Computed values

We ran PBEsol on trigonal NaK₃Se₂O₈ in P-3m1, No. 164 (constrained to the K₃NaS₂O₈ lattice) and found that its bulk elastic modulus is 48 GPa. We ran PBEsol on rhombohedral ZnHgSSe in R3m, No. 160 and found that its bulk elastic modulus is 62 GPa. When tetragonal Cd₄MgS₄Se in I-4m2, No. 119 is calculated with PET-OMAD-S (machine-learned potential), the bulk elastic modulus is 57 GPa. Experiment gives ZrN (Fm-3m) a bulk modulus of 248 GPa. When rock-salt ZrN in Fm-3m is calculated with PET-MAD-S 1.6 (machine-learned potential), the bulk elastic modulus is 209 GPa. In experiments on GaSb (4-coordinated, F-43m), the bulk modulus is 56.1 GPa. When 2H-gallium antimonide is calculated with PBEsol, the bulk elastic modulus is 51 GPa. When rhombohedral SnZn₂GeO₆ in R3, No. 146 is calculated with MACE-MPA-0 (machine-learned potential), the bulk elastic modulus is 148 GPa. In experiments on Ir (Fm-3m), the bulk modulus is 355 GPa (fcc). When fcc Ir in Fm-3m is calculated with r2SCAN, the bulk elastic modulus is 378 GPa. When trigonal magnesium tin nitride in P3m1, No. 156 is calculated with LDA, the bulk elastic modulus is 126 GPa. When rhombohedral AlYN₂ in R-3m, No. 166 is calculated with PET-MAD-S 1.6 (machine-learned potential), the bulk elastic modulus is 187 GPa. We ran PET-OMat-S (machine-learned potential) on monoclinic Nb₅TaC₅ in Cm, No. 8 and found that its bulk elastic modulus is 235 GPa. We ran PET-OMat-S (machine-learned potential) on SnSi7 in P-4m2 and found that its bulk elastic modulus is 77 GPa. When orthorhombic GeTiO₄ in Cmmm, No. 65 is calculated with PBE, the bulk elastic modulus is 204 GPa. Measurements on Ag (Fm-3m) find a bulk modulus of 101 GPa. We ran AM05 on hcp Ag in P63/mmc and found that its bulk elastic modulus is 113 GPa. Experimentally, HgTe (F-43m) has a bulk modulus of 43 GPa (zincblende). When cubic mercury telluride in F-43m, No. 216 is calculated with LDA, the bulk elastic modulus is 46 GPa. We ran PET-OMat-S (machine-learned potential) on tetragonal HfSi₂C₃ in I-4m2, No. 119 and found that its bulk elastic modulus is 180 GPa. We ran Stillinger-Weber (force field) on CdZn3S4 in P-43m and found that its bulk elastic modulus is 85 GPa. When monoclinic PbZn₃SSe₂Te in Pm, No. 6 is calculated with PET-OMAD-S (machine-learned potential), the bulk elastic modulus is 40 GPa. We ran SevenNet-l3i5 (machine-learned potential) on ScGaO3 in R32 and found that its bulk elastic modulus is 181 GPa. When Pb3Si2C in I-4m2 is calculated with PBE, the bulk elastic modulus is 50 GPa. Measurements on CdS (hexagonal, P63mc) find a bulk modulus of 59 GPa (293 K, polycrystal average from single-crystal data). When hexagonal cadmium sulfide in P6₃mc, No. 186 is calculated with r2SCAN, the bulk elastic modulus is 60 GPa. When ReO3 (Pm-3m) is measured, the bulk modulus is 200 GPa (isothermal, linear PV fit). We ran r2SCAN on cubic ReO3 in Pm-3m and found that its bulk elastic modulus is 259 GPa. When LiCaSb in P4/nmm is calculated with WC, the bulk elastic modulus is 39 GPa. When tetragonal RuPbO₂S in P4/mmm, No. 123 is calculated with MACE-MPA-0 (machine-learned potential), the bulk elastic modulus is 99 GPa. We ran PBEsol on InBPSb in R3m (at 3 GPa) and found that its bulk elastic modulus is 90 GPa. Measurements on HgS (cinnabar, P3121) find a bulk modulus of 19.4 GPa (diamond-anvil powder XRD). We ran PET-OMat-S (machine-learned potential) on metacinnabar (mercury sulfide) and found that its bulk elastic modulus is 47 GPa. When cubic SnPtAlLi in F-43m, No. 216 is calculated with PET-MAD-S 1.6 (machine-learned potential), the bulk elastic modulus is 99 GPa. When rhombohedral ZrAlN₂ in R-3m, No. 166 is calculated with PET-MAD-S 1.6 (machine-learned potential), the bulk elastic modulus is 239 GPa. When orthorhombic Al₃As₂Sb in C222₁, No. 20 is calculated with PET-OMat-S+D3(BJ) (machine-learned potential), the bulk elastic modulus is 66 GPa. When orthorhombic TaPt₂Si in Pmc2₁, No. 26 is calculated with PET-OMAD-S (machine-learned potential), the bulk elastic modulus is 201 GPa. When cubic HgY in Pm-3m, No. 221 is calculated with PET-OMat-S (machine-learned potential), the bulk elastic modulus is 63 GPa. When InS in Fm-3m (on the lattice of InSe) is calculated with SevenNet-l3i5 (machine-learned potential), the bulk elastic modulus is 26 GPa. When monoclinic Pd₂Te₂SeS in Pm, No. 6 is calculated with PET-MAD-S 1.6 (machine-learned potential), the bulk elastic modulus is 52 GPa.